Calculated properties

formula & space group & case & theory & remark & result & expt. \\
\hline
Ta₂O₅ & No. 59 & - & HSE06@PBE & - & calculated E_g (direct) 4.543 eV & Ta2O5 (Amm2): band gap 4.0 eV (powder, diffuse reflectance) \\
Si₃GeSn₂ & No. 156 & - & PET-OMAD-S (machine-learned potential) & - & Voigt–Reuss–Hill shear modulus 28.24 GPa; Young's modulus (Voigt–Reuss–Hill average) 73.25 GPa; second-order elastic constant C11 91.63 GPa; second-order elastic constant C12 39.59 GPa; second-order elastic constant C13 40.63 GPa; second-order elastic constant C33 120.9 GPa & - \\
MgTe & - & (110) thin film, thickness ~12 Å, S replacing the outermost Te atoms & PW91 & - & VBM depth below vacuum 4.27 eV & - \\
Mo4S3Se3Te2 & Pm & - & B3LYP & - & calculated largest spacing between adjacent energy levels near the Fermi level 1.454 eV; calculated highest occupied to lowest unoccupied eigenvalue gap 1.454 eV & - \\
In6Se3Te2S & Cm & - & PBE+D3(BJ) & - & lattice parameter along the a axis 7.112 Å; unit-cell parameter b 12.31 Å; lattice parameter c 8.782 Å; theoretical density 5.434 g/cm^3; mean nearest-neighbour (NN) spacing 2.657 Å; β (conventional cell) 105.4 degrees & - \\
ordered Ga₀.₆Al₀.₄Sb & No. 8 & lead substituting for aluminum (site 2 of 2), substituted fraction x = 1/6 & PBE & doubtful & ΔE_sub 1.06 eV & - \\
ScZr3Si4 & Imm2 & (100) surface, 9.5 Å film & PBE & - & surface energy σ 2.17 J/m² & - \\
(101̄0) Al₃Ga₃As₂PSb₃ surface & No. 157 & 6.3 Å slab & PBEsol+D3 & doubtful: it includes the strain energy of another functional's geometry & surface energy σ 0.75 J/m² & - \\
Al2TeSe & - & neutral Se-on-Te antisite in a sheet, 36-atom cell & LDA & doubtful & VBM depth below vacuum 5.67 eV & - \\
NbTa₂C₂Si & No. 107 & - & PET-OMat-S (machine-learned potential) & - & bulk modulus 195 GPa & - \\
(001) Ti₃CN₂ surface & No. 71 & 18.2 Å slab & PBE & - & workfunction 2.95 eV & - \\
orthorhombic NiGe & No. 62 & - & LDA & - & electronic density of states near the Fermi level (within about 0.2 eV) 0.295 states/eV per atom & - \\
(101̄0) 2H-SiC surface & - & 8.0 Å thick hydrogen-passivated film & LDA & - & calculated bandgap 2.85 eV & bulk SiC (2H, P63mc): band gap 3.2 eV \\
Pb₂K & No. 227 & - & PET-OMat-S (machine-learned potential) & - & bulk modulus 21 GPa & - \\
ordered Mg₀.₇₅Zn₀.₂₅O & No. 221 & - & PBE & - & Θ_D (elastic) 756.0 K & - \\
ordered GaSe₀.₈₇₅S₀.₁₂₅ & No. 156 & neutral missing selenium atom (site 4 of 7), 48 atoms per supercell, pure elements as reference & PBE+D3(BJ) & - & ΔE_f 2.77 eV & - \\
Al2SSe & - & sheet & PBEsol & - & lattice parameter along the a axis 3.629 Å; mean nearest-neighbour (NN) spacing 2.380 Å; thickness between the outermost atoms 4.838 Å; mean nearest-neighbour (NN) distance of sulfur for a coordination number of 3 2.336 Å & - \\
rutile MgF₂ & No. 136 & - & LDA & - & volume 10.4 A^3/atom & volume 10.88 Å³/atom (diffraction) \\
BiSb3Se3Te3 & Cm & sheet, 2 layers & HSE06@PBE & doubtful & VBM depth below vacuum 5.35 eV & - \\
B2 RuSc & No. 221 & - & r2SCAN & - & lattice parameter along the a axis 3.193 Å & a = 3.203 Å (CsCl type) \\
(010) Al₃CuTi₂ surface & No. 8 & 5.8 Å slab & r2SCAN & - & workfunction 4.07 eV & - \\
WTaN₂ & No. 25 & carbon substituting for nitrogen (next to 2 Ta and 4 W), 4.17% C doping & r2SCAN & - & lattice parameter along the a axis 2.879 Å; unit-cell parameter b 8.702 Å; lattice parameter c 5.017 Å; average nearest-neighbor distance at the 6-coordinate dopant site 2.192 Å; relative change in volume per atom 0.082 % & - \\
ordered Sb₂S₀.₅Te₂.₅ & No. 1 & neutral missing antimony atom (site 2 of 4), 30 atoms per supercell, pure elements as reference & PBE+D3(BJ) & - & ΔE_f 1.62 eV & - \\
Hg₃Te₂Br₂ & No. 199 & neutral bromine antisite on the tellurium site, 28 atoms per supercell, pure elements as reference & PET-MAD-S 1.6 (machine-learned potential) & - & ΔE_f 0.09 eV & - \\